Simulation summary

According to DFT-PBE, tetragonal sodium niobate in #127 has an incompressibility of 130 GPa. In the lab, NaNbO3 (Pbcm) shows a bulk modulus of 157.5 GPa (298 K).
At the DFT-PBEsol level, Sc2AlInN4 in P2/m shows a m$_{h}$* (harmonic average over directions) of 0.416 m₀ and an energy of mixing ΔE$_{mix}$ (reference states: Sc$_{3}$InN$_{4}$ and Al$_{3}$InN$_{4}$, both in space group R-3m) of 55.17 meV atom⁻¹.
According to MACE-MPA-0 (machine-learned potential), ordered PbSe$_{0.5}$S$_{0.5}$ in #123 has a Debye temperature (elastic) of 188.2 K.
At the DFT-PBE level, intermetallic Ni$_{3}$Fe(1 0 0) in #139 (slab thickness = 7.1 Å) shows a surface energy γ of 2.28 J/m^2.
At the DFT-PBEsol level, a neutral N-on-C antisite in TaNbCN in P3m1 (36-atom cell, from the pure elements) shows a formation enthalpy of -2.28 eV.
At the TPSS level, ordered ZnSe$_{0.5}$Te$_{0.5}$ in #156 shows a theoretical E$_{g}$^dir of 0.625 eV. As measured, ZnSe0.5Te0.5 (alloy, F-43m) has a band gap of 2.12 eV.
At the DFT-HSE06 level, the yttrium scandium indium nitride YSc$_{6}$InN$_{8}$ in #65 shows a theoretical widest band gap in the vicinity of the Fermi level of 1.481 eV and a theoretical ε(lowest unoccupied) − ε(highest occupied) of 1.481 eV.
At the revPBE+D3(BJ) level, a freestanding sheet of Ga$_{3}$In$_{3}$Se$_{4}$Te$_{2}$ in #8 (layer count 2) (remark: doubtful) shows an ionisation energy of 5.20 eV.
At the DFT (LDA) level, the (001) surface of CoAl2 in P2/m (6.3 Å film) shows a vacuum work function of 4.63 eV.
At the rev-vdW-DF2 level, a freestanding sheet of α-molybdenum trioxide in #62 (layer count 2) shows a theoretical E$_{g}$^dir of 2.555 eV. Experimentally, MoO3 (orthorhombic alpha-MoO3, Pnma) has a smallest direct gap of 3.2 eV (nanostructure, diffuse reflectance spectroscopy).
At the PBE+D3(BJ) level, Zn2GeP2Cl2 in C2 shows a volume per atom of 22.2 Å^3/atom.
According to HSEsol, Cd$_{4}$Sc$_{4}$In$_{4}$O$_{15}$N in #160 has a theoretical widest band gap in the vicinity of the Fermi level of 2.270 eV, a theoretical ε(lowest unoccupied) − ε(highest occupied) of 2.270 eV and a maximum spin magnetic moment on a single atom of 0.629 Bohr magnetons.